Simulation summary

PBE+D3(BJ) gives Ga3SeS2 [No. 12] (biaxially strained by +0.8% in the (010) plane) a longest distance from S to its first shell of neighbours of 2.360 Å and a strain normal to the (010) plane of -0.280 %. PBE+D3(BJ) gives CsI [No. 225] a volume of 57.1 Å³ per atom. Experiment gives CsI (Pm-3m) a volume of 47.62 Å³/atom (diffraction). GGA-PBE predicts that PrMn6In2Sn4 [P6/mmm] has an energy of formation of -0.02 eV per atom. PET-OMat-S (machine-learned potential) predicts that Be2YN2Cl [No. 187] (biaxially strained by +0.8% in the (0001) plane) has a volume of 12.1 Å³ per atom. GGA-PBEsol gives Ta3W2C5 [No. 139] a calculated band gap of 0.00 eV. MACE-MPA-0 (machine-learned potential) predicts that FePd2PtNi4 [No. 99] has an elastic constant C44 of 111.4 GPa, a Poisson's ratio (Hill average) of 0.320, a longitudinal speed of sound in a polycrystal of 5.230 km/s, a transverse speed of sound in a polycrystal of 2.689 km/s and an elastic Debye temperature of 382.2 K. GGA-PBE gives AgNi3In2 [P-6m2] a density of states within about 0.2 eV of the Fermi level of 0.624 states/eV per atom. PBE+D3(BJ) gives NbSSe [No. 160] an elastic constant C13 of 10.02 GPa, an elastic constant C33 of 69.96 GPa, an elastic constant C44 of 15.07 GPa and a Poisson's ratio (Hill average) of 0.250. GGA-PBEsol predicts that Ga2BiAlO6 [No. 8] has a mean electron mass of 0.81 electron masses. GGA-PBEsol predicts that Na2PdC2 [P-3m1] (+1% biaxial strain in the (0001) plane) (remark: doubtful) has a static permittivity of 12.8. HSE06@PBE gives GaB2N2P [No. 156] (under 12 GPa pressure) a calculated smallest direct gap of 1.854 eV. DFT-LDA gives Mo2Co [Fm-3m] (remark: not the ground state; doubtful: it includes the strain energy of another functional's geometry) an energy of formation of 0.67 eV per atom. PET-OMat-S (machine-learned potential) predicts that 6H-ZnS has a volume of 20.2 Å³ per atom. When ZnS (16-layer polytype, P63mc) is measured, the volume is 19.78 Å³/atom (diffraction). GGA-PBE predicts that Ga2AlP3 [No. 156] (lattice parameters set to Ga2AlAs3 values) has an elastic constant C33 of 109.0 GPa, an elastic constant C44 of 38.99 GPa, a Poisson's ratio (Hill average) of 0.119, a longitudinal speed of sound in a polycrystal of 5.717 km/s, a transverse speed of sound in a polycrystal of 3.758 km/s and an elastic Debye temperature of 426.6 K. GGA-PBE gives defect chalcopyrite MnGa2S4 (antiferromagnetic order between adjacent (001) planes) a calculated band gap of 1.34 eV. When MnGa2S4 (I-4) is measured, the band gap is 3.47 eV (single crystal, in the basal plane, spectroscopic ellipsometry). r2SCAN+SOC predicts that zinc-blende TiC [No. 216] has a calculated band gap of 0.65 eV.